First-principles data

Q: What does r²SCAN give for tetragonal Ge2MoZr2 in P4/mbm (+3% biaxial strain in the (100) plane)?
A: The c-axis lattice parameter is 3.943 Å, the density ρ is 7.615 g/cm3, the average nearest-neighbor distance ⟨d_NN⟩ is 2.652 Å, the shortest Ge nearest-neighbour distance is 2.569 Å, the longest Ge bond length in the first coordination shell is 2.895 Å and the ε_zz (z normal to the (100) plane) is -2.463 %.

Q: What does HSE06 give for BeO in P42/mnm (+1% biaxial strain in the (100) plane)?
A: The c-axis lattice parameter is 2.706 Å, the density ρ is 2.892 g/cm3, the average nearest-neighbor distance ⟨d_NN⟩ is 1.623 Å, the shortest O nearest-neighbour distance is 1.623 Å, the longest O bond length in the first coordination shell is 1.677 Å and the ε_zz (z normal to the (100) plane) is -0.696 %.
Experiment gives unstrained BeO (rutile, P42/mnm) a density of 2.69 g/cm³ (high-temperature form, above about 2050 C). Experiment gives unstrained BeO (β, P42/mnm) a = 4.75, c = 2.74 Å.

Task: estimate the r²SCAN result for hexagonal AsKSn in P6_3mc (-1% biaxial strain in the (10-10) plane).
Answer: c-axis lattice parameter 12.68 Å, density ρ 4.126 g/cm3, average nearest-neighbor distance ⟨d_NN⟩ 2.908 Å, shortest Sn nearest-neighbour distance 2.719 Å, longest Sn bond length in the first coordination shell 2.733 Å and ε_zz (z normal to the (10-10) plane) 0.573 %
Experiment gives unstrained AsKSn (P63mc) a = 4.102, c = 12.816 Å (diffraction).

Task: estimate the r²SCAN result for rhombohedral InY4Zn3 in R-3m (-2% biaxial strain in the (11-20) plane).
Answer: c-axis lattice parameter 24.61 Å, density ρ 6.012 g/cm3, average nearest-neighbor distance ⟨d_NN⟩ 2.997 Å, shortest Zn nearest-neighbour distance 2.965 Å, longest Zn bond length in the first coordination shell 3.609 Å and ε_zz (z normal to the (11-20) plane) 1.173 %

Q: What does PBEsol give for hexagonal GeInP in P6_3mc (remark: doubtful)?
A: The c-axis lattice parameter is 10.91 Å and the shortest In nearest-neighbour distance is 2.879 Å.

Task: estimate the r²SCAN result for orthorhombic H6NaO6P in P2_12_12_1 (at 5 GPa) (remark: doubtful: two programs disagree under PBEsol).
Answer: c-axis lattice parameter 11.22 Å
As measured, H6NaO6P (P212121) has a = 6.606, b = 7.275, c = 11.384 Å (diffraction, on the paper's own axes).

Q: What does r²SCAN give for tetragonal Al4Pd5Y in P4/mmm (-0.75% uniaxial strain along [100])?
A: The c-axis lattice parameter is 16.02 Å, the density ρ is 7.850 g/cm3, the average nearest-neighbor distance ⟨d_NN⟩ is 2.665 Å, the shortest Pd nearest-neighbour distance is 2.601 Å and the longest Pd bond length in the first coordination shell is 3.119 Å.

Task: estimate the r²SCAN result for rhombohedral Pt6Ta7 in R-3m (-1.5% uniaxial strain along [11-20]).
Answer: c-axis lattice parameter 27.79 Å, density ρ 18.75 g/cm3, average nearest-neighbor distance ⟨d_NN⟩ 2.669 Å, shortest Pt nearest-neighbour distance 2.538 Å, longest Pt bond length in the first coordination shell 3.182 Å and mean transverse normal strain 0.374 %